DFT results

We ran r2SCAN+rVV10 on TbSn3Bi5 in P3m1 and found that its V/N is 32.3 A^3/atom.
We ran DFT (r2SCAN) on CoLu in P6$_3$/mmc, hexagonal and found that its V/N is 19.4 A^3/atom.
When NdCuO3 in R-3c is calculated with r2SCAN+U, the V/N is 11.2 A^3/atom.
We ran DFT (r2SCAN) on CoIn$_2$Ir$_3$Ni in P1, triclinic and found that its V/N is 16.4 A^3/atom.
When Au$_2$MoS$_4$ in P2$_1$/m, monoclinic is calculated with r2SCAN+rVV10, the V/N is 20.9 A^3/atom.
We ran DFT (r2SCAN) on AsRbSn in P6$_3$mc, hexagonal and found that its V/N is 33.8 A^3/atom.
When Al$_2$MgO$_4$ spinel in Fd$\bar{3}$m, cubic is calculated with DFT (r2SCAN), the V/N is 9.4 A^3/atom. In experiments on it, the volume is 9.45 Å³/atom (diffraction).
When Na2FeO3 in Cc is calculated with r2SCAN+U, the V/N is 11.5 A^3/atom.
When Al$_4$Fe$_2$Te$_{12}$Zn$_3$ in I$\bar{4}$2m, tetragonal is calculated with r2SCAN+rVV10, the V/N is 29.8 A^3/atom.
When BaF$_8$W in Cmcm, orthorhombic is calculated with DFT (r2SCAN), the V/N is 13.8 A^3/atom.
We ran DFT (r2SCAN) on Ga$_2$Sn$_2$Ti in P2, monoclinic and found that its V/N is 23.4 A^3/atom.
We ran DFT (r2SCAN) on GaMoN$_5$Zr$_2$ in I$\bar{4}$m2, tetragonal and found that its V/N is 12.3 A^3/atom.
When AgGeSiTe$_4$ in C2/c, monoclinic is calculated with r2SCAN+rVV10, the V/N is 31.8 A^3/atom.
We ran r2SCAN+rVV10 on Mg$_3$PSb in Ibca, orthorhombic and found that its V/N is 25.2 A^3/atom.
When cristobalite-like BO$_4$P is calculated with DFT (r2SCAN), the V/N is 10.5 A^3/atom. As measured, it has a volume of 10.38 Å³/atom (diffraction).
When CrGa$_3$N$_3$V$_5$ in P31m, trigonal is calculated with DFT (r2SCAN), the V/N is 11.6 A^3/atom.
We ran DFT (r2SCAN) on W2Mo2Mn3 in P6/mmm and found that its V/N is 14.2 A^3/atom.
When L12 MnPd$_3$ is calculated with DFT (r2SCAN), the V/N is 14.8 A^3/atom. As measured, MnPd3 (I4/mmm) has a volume of 14.83 Å³/atom (diffraction).
We ran r2SCAN+U on AlCrCuO$_4$ in Imma, orthorhombic and found that its V/N is 9.8 A^3/atom.
When PtTe$_4$Ti$_2$ in P2/m, monoclinic is calculated with r2SCAN+rVV10, the V/N is 26.3 A^3/atom.
When Co$_2$O$_3$ in C2/m, monoclinic is calculated with DFT (r2SCAN), the V/N is 9.6 A^3/atom.
We ran r2SCAN+U on Cr$_2$O$_5$V in Cm, monoclinic and found that its V/N is 10.9 A^3/atom.
When Lu2NiO5 in Pbam is calculated with r2SCAN+U, the V/N is 11.7 A^3/atom.
When C$_3$Ti$_2$W$_3$ in C2/m, monoclinic is calculated with DFT (r2SCAN), the V/N is 11.7 A^3/atom.
When cubic BAs in F-43m is calculated with DFT (r2SCAN), the V/N is 13.7 A^3/atom. Experiment gives BAs (F-43m) a volume of 13.63 Å³/atom (diffraction).
We ran DFT (r2SCAN) on Al$_2$MgO$_6$Si in P$\bar{1}$, triclinic and found that its V/N is 9.7 A^3/atom.
We ran DFT (r2SCAN) on Be$_{17}$Ru$_2$ in R$\bar{3}$m, rhombohedral and found that its V/N is 8.3 A^3/atom.
When MnO$_6$SnV in P312, trigonal is calculated with r2SCAN+U+rVV10, the V/N is 10.2 A^3/atom.
We ran DFT (r2SCAN) on AuMoN in P4/nmm, tetragonal and found that its V/N is 13.9 A^3/atom.
When Cu$_2$VW in P$\bar{3}$, trigonal is calculated with DFT (r2SCAN), the V/N is 13.1 A^3/atom.
We ran DFT (r2SCAN) on LiMgN$_{12}$Ni$_2$Ti$_8$ in C2/m, monoclinic and found that its V/N is 10.2 A^3/atom.
We ran DFT (r2SCAN) on Co$_2$CuInMnSi in Cm, monoclinic and found that its V/N is 13.3 A^3/atom.